| crystal | symmetry | system | functional | result | measured |
|---|---|---|---|---|---|
| S | #139 | at 1 GPa | optPBE-vdW | volume 22.5 Å³/atom | S (Fddd) at ambient pressure: volume 25.76 Å³/atom (298 K, diffraction) |
| TiTa2Se4 | #12 | - | PET-OMat-S (machine-learned potential) | Hill-averaged shear modulus GH 54.49 GPa; VRH Young's modulus 135.9 GPa; ν_VRH 0.247; vL (polycrystal) 4.317 km/s; aggregate shear-wave velocity VS 2.502 km/s; θD from elastic constants 305.7 K | - |